Computed values

Q: What does PBE+U give for V2MnCoAs2 (R3m) (biaxially strained by -4.5% in the (11-20) plane)?
A: The computed energy band gap is 0.55 eV.

Q: What does AM05 give for NaFeO2 (sodium ferrite) (C2/m) (biaxially strained by +1% in the (001) plane)?
A: The computed energy band gap is 0.00 eV.

Task: estimate the AM05 result for MoN (molybdenum mononitride) (P63/mmc) (biaxially strained by -1.5% in the (0001) plane).
Answer: computed energy band gap 0.00 eV
In the lab, unstrained MoN (hexagonal, ordered, P63mc) shows a band gap of 0 eV (a metal, no gap).

Task: estimate the HSE06@PBE result for Sn4S5Se3 (Cm) (Cm-ordered, unlike-pair fraction 54%).
Answer: computed energy band gap 1.27 eV
Measurements on SnS1.25Se0.75 (alloy, P-3m1) find an optical gap of 1.71 eV (300 K, piezoreflectance).

Q: What does TPSS give for La2FeAlO6 (P4/mmm) (12 GPa)?
A: The computed energy band gap is 0.00 eV.

Task: estimate the rev-vdW-DF2 result for MgSnS2 (P4mm) (at 1 GPa).
Answer: computed energy band gap 0.47 eV

Q: What does HSEsol give for ZrSn3S4Se4 (P3m1)?
A: The computed energy band gap is 0.76 eV.

Task: estimate the HSEsol result for Li2AuCl3 (P-3m1) (in the unit cell of In2AuCl3).
Answer: computed energy band gap 2.48 eV

Q: What does DFT-PBEsol give for Pd3PtNiSi5 (P4mm) (on the lattice of Co3PtNiSi5)?
A: The computed energy band gap is 0.00 eV.

Task: estimate the DFT-r2SCAN result for La3Mo2N3O4 (I-4m2).
Answer: computed energy band gap 0.00 eV

Q: What does HSEsol give for Sc2Te2Se (I-4m2)?
A: The computed energy band gap is 0.00 eV.

Q: What does HSE06@PBE give for BN (boron nitride) (F-43m) (+2% biaxial strain in (001), no Poisson relaxation)?
A: The computed energy band gap is 5.46 eV.
Experimentally, unstrained BN (cubic (zincblende), F-43m) has a band gap of 6.0 eV (indirect).